Computed values

Crystal & Symmetry & Case & Method & Remark & Result & expt. \\
\hline
Nb4V2C3 & C2/m, no. 12 & - & PBE & - & D(E) averaged from about 0.2 eV below to about 0.2 eV above EF 0.559 states/eV per atom & - \\
Ti3MoRuCo & P4mm & - & PBEsol & - & D(E) averaged from about 0.2 eV below to about 0.2 eV above EF 0.778 states/eV per atom; spin polarization P close to the Fermi level -8.51 %; largest single-site spin moment (m_max) 0.406 μB & - \\
LiAg7 & Fm-3m & +1.6% uniaxial strain along [110] & RPBE & - & D(E) averaged from about 0.2 eV below to about 0.2 eV above EF 0.272 states/eV per atom & - \\
RhCuAl4 & Cmmm & - & PBE & - & D(E) averaged from about 0.2 eV below to about 0.2 eV above EF 0.417 states/eV per atom & - \\
TiPtSSe3 & P3m1, no. 156 & - & r2SCAN+D3(BJ) & - & D(E) averaged from about 0.2 eV below to about 0.2 eV above EF 0.182 states/eV per atom & - \\
PbGe2SnTe5 & P3m1, no. 156 & - & LDA & - & D(E) averaged from about 0.2 eV below to about 0.2 eV above EF 0.509 states/eV per atom & - \\
VSi & Amm2 & -1% uniaxial strain along [001] & PBE & - & D(E) averaged from about 0.2 eV below to about 0.2 eV above EF 0.561 states/eV per atom; Fermi velocity averaged over the Fermi surface 4.347 10⁵ m/s & - \\
CrZr3N4 & R-3m, no. 166 & same cell size and shape as CrNb3N4 & PBE & doubtful & D(E) averaged from about 0.2 eV below to about 0.2 eV above EF 0.256 states/eV per atom; largest single-site spin moment (m_max) 2.031 μB & - \\
LiInCo2O4 & C2/m & on the lattice of LiAgCo2O4 & RPBE & - & D(E) averaged from about 0.2 eV below to about 0.2 eV above EF 0.463 states/eV per atom; spin polarization P close to the Fermi level -99.07 %; largest single-site spin moment (m_max) 2.536 μB & - \\
HfTiCl6 & P312 & at 3 GPa & r²SCAN & - & D(E) averaged from about 0.2 eV below to about 0.2 eV above EF 0.688 states/eV per atom; spin polarization P close to the Fermi level 100 %; largest single-site spin moment (m_max) 1.334 μB & - \\
copper gallium oxide & P3m1, no. 156 & - & r²SCAN & - & D(E) averaged from about 0.2 eV below to about 0.2 eV above EF 0.328 states/eV per atom; Fermi velocity averaged over the Fermi surface 1.772 10⁵ m/s; spin polarization P close to the Fermi level -60.42 %; largest single-site spin moment (m_max) 0.191 μB & - \\
Fe3CoB4 & Imm2, no. 44 & - & PBE & - & D(E) averaged from about 0.2 eV below to about 0.2 eV above EF 0.564 states/eV per atom; spin polarization P close to the Fermi level -54.72 %; largest single-site spin moment (m_max) 1.612 μB & - \\
KMnP & P4/nmm, no. 129 & - & LDA & not the ground state & D(E) averaged from about 0.2 eV below to about 0.2 eV above EF 0.814 states/eV per atom; spin polarization P close to the Fermi level -47.26 %; largest single-site spin moment (m_max) 1.699 μB & ordered moment = 3.96 μB (powder, for Mn, 12 K, neutron diffraction) \\
ZrIr3B2 & P6/mmm, no. 191 & - & LDA & - & D(E) averaged from about 0.2 eV below to about 0.2 eV above EF 0.385 states/eV per atom & - \\
δ2-molybdenum mononitride & - & - & PBEsol & - & D(E) averaged from about 0.2 eV below to about 0.2 eV above EF 0.790 states/eV per atom & - \\
V3Pb & P63/mmc & - & LDA & - & D(E) averaged from about 0.2 eV below to about 0.2 eV above EF 1.410 states/eV per atom & - \\